formula & symmetry & case & method & remark & result & measured \\
\hline
Hf$_{2}$Zr$_{4}$CB$_{5}$ & #156 & - & GGA-PBEsol & - & crystal density 7.861 g/cm3; mean nearest-neighbour (NN) spacing 2.384 Å; length of lattice vector a 3.381 Å; cell parameter along the c axis 16.82 Å; mean distance between the boron site and the 6 closest atoms 2.417 Å & - \\
PdCo$_{3}$Ge$_{2}$Si$_{2}$ & #6 & - & GGA-PBE & - & ΔE$_{f}$ -0.4 eV/atom & - \\
Cu$_{2}$AsF & #115 & - & GGA-PBEsol & - & average volume per atom 15 Å³/atom & - \\
TiPtSe$_{2}$Te$_{2}$ & - & 2D sheet & WC & - & electronic density of states near the Fermi level (within about 0.2 eV) 0.361 states/eV per atom & - \\
ZrPtGe & #216 & - & GGA-PBE & without LO-TO splitting & highest optical phonon frequency at Γ 203 cm-1 & - \\
Sn$_{3}$Ge$_{4}$C & #156 & (10$\bar{1}$0) biaxial strain, ε = -1.5% & GFN1-xTB (tight binding) & - & average volume per atom 23 Å³/atom & - \\
TaSiC2 & P3m1 & +0.75% biaxial strain in the (0001) plane & WC & - & electronic density of states near the Fermi level (within about 0.2 eV) 0.209 states/eV per atom & - \\
Sr2NCl & R-3m & +1% biaxial strain in the (0001) plane & PBE+D3(BJ) & - & calculated E$_{g}$^dir 1.871 eV & - \\
SrC$_{2}$ & #139 & with the lattice vectors of BaC$_{2}$ & GGA-PBE & - & mean nearest-neighbour (NN) spacing 1.844 Å; mean distance between the strontium site and the 10 closest atoms 3.134 Å & - \\
monoclinic LaBO$_{3}$ & - & - & HSE06 hybrid DFT & - & calculated E$_{gap}$ 6.2 eV & - \\
rock-salt AlN & - & - & GGA-PBE & - & Hill-averaged Poisson ratio 0.168; aggregate compressional wave velocity V$_{P}$ 11.55 km/s; polycrystalline shear wave velocity 7.297 km/s; θ$_{D}$ from the mean sound velocity 1175 K & AlN (P63mc): longitudinal speed of sound = 10.7 km/s (ceramic, density 3.23 g/cm3), transverse speed of sound = 6.396 km/s (single crystal, average of measured single-crystal elastic constants), Debye temperature = 970 K (300 K); AlN (wurtzite, P63mc): Poisson's ratio = 0.239 \\
MnCd$_{3}$O$_{4}$ & #221 & - & GGA-PBEsol & not the ground state & calculated E$_{gap}$ 0.0 eV & - \\
HgMg2SeTe2 & P3m1 & -1.2% biaxial strain in the (0001) plane & GGA-PBEsol & - & average volume per atom 31 Å³/atom & - \\
Sn$_{3}$Ge$_{2}$SiN$_{8}$ & #6 & - & SevenNet-l3i5 (machine-learned potential) & - & bulk modulus B$_{0}$ 92 GPa & - \\
Sc$_{2}$AlBiO$_{6}$ & #146 & - & MACE-MPA-0 (machine-learned potential) & - & bulk modulus B$_{0}$ 155 GPa & - \\
Zr2S3Se & - & sheet & GGA-PBEsol & - & hole conductivity effective mass (directional harmonic mean) 0.208 m_e & - \\
LaAsO$_{4}$ & #36 & - & SevenNet-l3i5 (machine-learned potential) & - & average volume per atom 13 Å³/atom & - \\
InGa$_{7}$Se$_{8}$ & #156 & +3.6% shear, axes [1$\bar{1}$00] and [0001] & r2SCAN+rVV10 & - & electron band mass 0.14 m_e & - \\
ZnCd$_{3}$O$_{4}$ & #215 & (111) biaxial strain, ε = +0.5% & GGA-PBE & - & calculated E$_{gap}$ 0.0 eV & unstrained ZnCd3O4 (alloy, Fm-3m): optical gap = 2.8 eV \\
GeO & P4/nmm & - & rev-vdW-DF2 & - & lowest optical-branch frequency at the BZ center (negative for an imaginary mode) 111.0 cm-1 & - \\
Ag$_{3}$VO$_{4}$ & #2 & +3% (001) biaxial strain, out-of-plane dimension fixed & HSE06 hybrid DFT & - & calculated E$_{g}$^dir 2.620 eV & - \\
TiNbC$_{2}$ & #123 & external pressure of 4.5 GPa & MACE-MPA-0 (machine-learned potential) & - & lowest optical-branch frequency at the BZ center (negative for an imaginary mode) 217.9 cm-1 & - \\
rutile TiO2 & P42/mnm & - & GFN1-xTB (tight binding) & - & calculated E$_{g}$^dir 1.492 eV & smallest direct gap = 3.2 eV (rutile) \\
La$_{2}$MnCoSi$_{2}$ & #115 & (001) biaxial strain, ε = -1% & PW91 & - & electronic density of states near the Fermi level (within about 0.2 eV) 0.879 states/eV per atom; near-E$_{F}$ spin polarization -54.22 %; largest local magnetic moment (spin contribution) 1.470 μB & - \\
BaSr$_{3}$F$_{8}$ & #166 & (0001) biaxial strain, ε = -0.5% & PET-MAD-S 1.6+D3(BJ) (machine-learned potential) & - & energy difference ΔE with respect to the unstrained lattice 0.313 meV per atom; average in-plane stress (σ$_{xx}$ + σ$_{yy}$)/2 (tensile > 0) -0.587 GPa & - \\
Cu$_{3}$O$_{2}$Se & #187 & - & MACE-MPA-0 (machine-learned potential) & - & ΔE$_{f}$ -0.3 eV/atom & - \\
InBa$_{2}$NbO$_{6}$ & #123 & - & r2SCAN meta-GGA & - & electron band mass 0.46 m_e & - \\
Sn3C2Ge & P63mc & +3% biaxial strain in the (11-20) plane, other dimensions held & GGA-PBEsol & doubtful & energy difference ΔE with respect to the unstrained lattice 20.57 meV per atom & - \\
Hf2Ni2Sn & P4/mbm & +1% uniaxial strain along [001], other dimensions held & GGA-PBE & - & mean nearest-neighbour (NN) spacing 2.645 Å; shortest Ni–X distance (X in the first shell) 2.519 Å; largest Ni–ligand distance in the first coordination shell 2.796 Å & - \\
K$_{3}$BiNb$_{2}$O$_{9}$ & #99 & - & GGA-PBE & - & ΔE$_{f}$ -2.0 eV/atom & - \\
TiSi$_{6}$C$_{7}$ & #160 & uniaxial [0001] strain of +1.5%, laterally clamped & rSCAN & - & hole conductivity effective mass (directional harmonic mean) 0.764 m_e & - \\
AlSb & #63 & - & PET-MAD-S 1.6 (machine-learned potential) & - & average volume per atom 25 Å³/atom & AlSb (F-43m): volume = 28.86 Å³/atom (diffraction) \\